Simulation summary

crystal; theory; lattice parameter along the a axis [Å]; b-axis lattice constant [Å]; lattice parameter c [Å]; lab value
α-VIr; LAK; 5.799; 6.808; 2.842; a = 5.791, b = 6.756, c = 2.796 Å (diffraction, on the paper's own axes)